DFT results

With WC, we obtain for MgZn2S3 (P3m1) a calculated band gap of 2.2 eV.
Calculations on ordered In0.5Ga0.5S (Cm) (at the lattice parameters of InGaSe2) with DFT (LDA) yield a calculated band gap of 1.1 eV.
Calculations on CsZn2BO3Cl2 (R32) (-1% biaxial strain in the (0001) plane) with RS-DDH yield a calculated band gap of 7.7 eV.
With HSEsol, we obtain for RuCuP (F-43m) (at the lattice parameters of RuPdP) a calculated band gap of 0.0 eV.
With DFT-PBEsol, we obtain for Sn3S2Te (P-3m1) (on the lattice of Pb3S2Te) a calculated band gap of 0.0 eV.
With BEEF-vdW, we obtain for Zr2Ge (I4/mcm) a calculated band gap of 0.0 eV.
Calculations on InGa2PSb2 (P3m1) (under an applied pressure of 6 GPa) with rMS-RPBEl yield a calculated band gap of 0.0 eV.
With DD-RSH-CAM, we obtain for ordered In0.25Al0.75P0.75As0.25 (Amm2) (under an applied pressure of 0.5 GPa) a calculated band gap of 1.6 eV.
Calculations on TiNbSi (I4mm) with r2SCAN+SOC yield a calculated band gap of 0.0 eV.
With HISS, we obtain for Mg2CdSn2Te5 (R3m) (at the lattice parameters of Mg2CdZn2Te5) a calculated band gap of 0.5 eV.
Calculations on MgLa2 (Cmcm) with TM yield a calculated band gap of 0.0 eV.
In the lab, GaAl2N3 (alloy, P63mc) shows a band gap of 4.87 eV (film, optical transmittance and reflectance). With DFT-PBEsol, we obtain for GaAl2N3 (C222) a calculated band gap of 3.2 eV.